crystal  space group  case  functional  calculated band gap [eV]  measured
NaCl-type barium sulfide  -  (111) plane strained biaxially by +1.5%  PBE0  3.93  unstrained BaS (NaCl type, Fm-3m): band gap 3.81 eV (single crystal, 2 K, indirect, X conduction band to Gamma valence band)
wurtzite BeO  P63mc  -  GW (G0W0@PBE)  10.48  band gap 10.59 eV (ground-state structure, not zinc-blende)
zinc blende silicon carbide  -  (001) plane strained biaxially by -1.2%  PBEsol+D3(BJ)  1.14  unstrained SiC (3C, F-43m): band gap 2.2 eV (bulk)
cubic carbon (C)  Fd-3m  ε_[001] = +1.6%, uniaxial  PBE0@PBE  5.65  unstrained C (diamond, Fd-3m): band gap 5.5 eV (298 K)
3R-silver indium oxide  -  -  HSE06@PBE  1.52  band gap 1.9 eV (α, delafossite)
aluminum arsenide (AlAs)  -  ε_[001] = +0.5%, uniaxial  LDA  1.34  unstrained AlAs (F-43m): band gap 2.16 eV (approximate)
tetragonal AlRhRuW  P4mm  -  PBEsol  0.00  -
trigonal AlBPSb  P3m1  external pressure of 6 GPa  PBE0  1.92  -
antifluorite sodium selenide  -  ε_[001] = +1.5%, uniaxial  GW (G0W0@PBE)  3.60  -
rock salt scandium bismuthide  Fm-3m  -  LDA  0.00  -
trigonal Zn₂SSe  P3m1  (0001) plane strained biaxially by +1.6%  HSE06@PBE  2.61  -
tetragonal barium hydride iodide (BaHI)  P4/nmm  cell parameters taken from BaFI  GLLB-SC  4.70  -
trigonal GaScN₂  P3m1  cell parameters taken from ScInN₂  HSE06  2.50  -
trigonal AlBaGeH  P3m1  external pressure of 2 GPa  PBE  0.72  -
rhombohedral YTlS₂  R-3m  cell parameters taken from KYS₂  HSE06@PBE  2.02  -
half-Heusler lithium zinc arsenide  F-43m  -  HSE06  1.66  band gap 1.51 eV (300 K, optical absorption edge)
rhombohedral GaBAs₂  R3m  (0001) plane strained biaxially by -0.75%  r2SCAN  0.57  -
cubic BaCl2  Fm-3m  -  HSE06@PBE  6.94  -
pyrite-type palladium diarsenide  -  -  HSE03  0.00  -
cubic Ca₃SrO₄  Pm-3m  -  PBEsol  3.23  -
rhombohedral dititanium carbide (Ti₂C)  R-3m  -  PBE  0.00  -
zinc blende aluminum phosphide  -  -  GW (G0W0@PBE)  2.33  band gap 2.43 eV (zincblende, 300 K, indirect)
rock salt sodium fluoride  Fm-3m  -  r2SCAN  7.20  band gap 11.6 eV (NaCl structure)
w-boron nitride  P6₃mc  -  HSE06@PBE  6.57  BN (hexagonal, P63/mmc): band gap 6.0 eV (direct)